We ran r²SCAN on epsilon-CoSi and found that its volume is 10.5 Å³/atom.
In the lab, BP (F-43m) shows a smallest direct gap of 4.25 eV (film, photo- and electroreflectance). We ran PBEsol on zinc blende BP and found that its calculated smallest direct gap is 3.374 eV.